First-principles data

Crystal & Symmetry & System & Method & Remark & Result & experimental value \\
\hline
CaAg$_2$PbSSe$_3$ & P1 & - & r²SCAN-L & - & density of states within about 0.2 eV of the Fermi level 0.485 states/eV per atom & - \\
Mg$_2$PtPd$_3$ & Cmmm & biaxially strained by +1.5% in the (001) plane & r2SCAN & - & density of states within about 0.2 eV of the Fermi level 0.392 states/eV per atom; energy relative to the unstrained cell 1.862 meV/atom; mean in-plane stress, positive in tension 1.378 GPa & - \\
AlB2-type NbB$_2$ & - & - & GW (G0W0@PBE) & - & density of states within about 0.2 eV of the Fermi level 0.341 states/eV per atom; mean Fermi velocity 8.511 10⁵ m/s & - \\
GePbC & P-3m1 & - & optB88-vdW & - & density of states within about 0.2 eV of the Fermi level 0.154 states/eV per atom & - \\
YRh$_2$GaGe & P4/nmm & - & SCAN & - & density of states within about 0.2 eV of the Fermi level 0.573 states/eV per atom & - \\
Mn$_5$Fe & Cmmm & - & HSE12s & - & density of states within about 0.2 eV of the Fermi level 0.347 states/eV per atom; spin polarisation near the Fermi level -25.67 %; largest spin moment on one atom 4.504 μB & - \\
CoNi$_3$GeSi$_3$ & R3 & - & PBEsol & - & density of states within about 0.2 eV of the Fermi level 0.363 states/eV per atom; shear modulus (Hill average) 69.58 GPa; Young's modulus (Hill average) 187.0 GPa; elastic constant C11 298.3 GPa; elastic constant C12 154.8 GPa; elastic constant C13 148.6 GPa & - \\
B$_4$N$_2$PBi & Cm & - & vdW-DF-cx & - & density of states within about 0.2 eV of the Fermi level 0.260 states/eV per atom & - \\
Mn$_2$N & Pnnm & biaxially strained by -1% in the (001) plane & WC & - & density of states within about 0.2 eV of the Fermi level 0.676 states/eV per atom; spin polarisation near the Fermi level -10.95 %; largest spin moment on one atom 2.144 μB & unstrained Mn2N (ξ-Fe2N type, Pbcn): ordered moment = 1.4 μB (for Mn, 230 K, neutron diffraction) \\
VSn$_2$Se$_6$ & C2/m & uniaxially strained by +1% along [010] & vdW-DF-C09 & - & density of states within about 0.2 eV of the Fermi level 0.546 states/eV per atom; spin polarisation near the Fermi level 73.85 %; largest spin moment on one atom 1.293 μB & - \\
1T-PtSe$_2$ & P-3m1 & +2.25% biaxial (0001) strain at constant perpendicular cell length & r2SCAN & - & density of states within about 0.2 eV of the Fermi level 0.150 states/eV per atom; mean Fermi velocity 3.390 10⁵ m/s & - \\
VPt3Zn2 & P4/mmm & - & PBEsol & - & density of states within about 0.2 eV of the Fermi level 0.512 states/eV per atom & - \\
Na$_4$Si$_3$Ge & Pmm2 & fixed Na$_4$Ga$_3$Ge cell & r2SCAN & doubtful: it relaxed to a cell whose proportions differ from the given one's by over 8% & density of states within about 0.2 eV of the Fermi level 0.432 states/eV per atom & - \\
Pd3Co & P63/mmc & +1.5% biaxial strain in the (0001) plane & r2SCAN & - & density of states within about 0.2 eV of the Fermi level 1.103 states/eV per atom; spin polarisation near the Fermi level -77.48 %; largest spin moment on one atom 2.287 μB & unstrained Pd3Co (alloy, Fm-3m): ordered moment = 2 μB (for Co, neutron diffuse scattering) \\
TiNb$_3$CN$_3$ & P3m1 & uniaxially strained by -3.6% along [11-20] & LDA & - & density of states within about 0.2 eV of the Fermi level 0.399 states/eV per atom & - \\
Zr$_3$ReAl$_3$Si$_2$ & P-62m & - & r²SCAN+rVV10 & - & density of states within about 0.2 eV of the Fermi level 0.506 states/eV per atom & - \\
Ru$_2$CuAl$_6$ & C2/m & uniaxial [100] strain of +2.4%, laterally clamped & PBEsol & - & density of states within about 0.2 eV of the Fermi level 0.223 states/eV per atom; energy relative to the unstrained cell 6.376 meV/atom; uniaxial stress, positive in tension 6.187 GPa & - \\
Ag$_2$Cd$_2$InGa & Pm & biaxially strained by +3.6% in the (001) plane & r²SCAN+D3(BJ)-ATM & - & density of states within about 0.2 eV of the Fermi level 0.328 states/eV per atom; energy relative to the unstrained cell 12.99 meV/atom; mean in-plane stress, positive in tension 2.747 GPa & - \\
ScNi5 & P6/mmm & +6.75% shear strain between [1-100] and [11-20] & r²SCAN+rVV10 & - & density of states within about 0.2 eV of the Fermi level 0.731 states/eV per atom; spin polarisation near the Fermi level -50.71 %; largest spin moment on one atom 0.476 μB & - \\
UFe2P2 (uranium iron phosphide) & P4/nmm & +1.5% biaxial strain in the (001) plane & PBEsol & - & density of states within about 0.2 eV of the Fermi level 1.091 states/eV per atom; spin polarisation near the Fermi level 42.60 %; largest spin moment on one atom 0.388 μB; energy relative to the unstrained cell 6.359 meV/atom; mean in-plane stress, positive in tension 5.000 GPa & - \\
YAgCuIn & F-43m & - & PBEsol & - & density of states within about 0.2 eV of the Fermi level 0.347 states/eV per atom; mean Fermi velocity 6.995 10⁵ m/s; shear modulus (Hill average) 32.32 GPa; Young's modulus (Hill average) 86.93 GPa; elastic constant C11 120.9 GPa; elastic constant C12 79.48 GPa & - \\
NdAuAl & P-62m & fixed NdCuAl cell & PBEsol & doubtful & density of states within about 0.2 eV of the Fermi level 1.860 states/eV per atom & - \\
Ta$_3$Zr$_2$Fe$_2$ & C2/m & biaxially strained by +2.4% in the (001) plane & PBEsol & - & density of states within about 0.2 eV of the Fermi level 1.014 states/eV per atom; energy relative to the unstrained cell 8.528 meV/atom; mean in-plane stress, positive in tension 2.728 GPa & - \\
W$_2$Ta$_3$Ni & Cm & - & TASK & - & density of states within about 0.2 eV of the Fermi level 0.711 states/eV per atom & - \\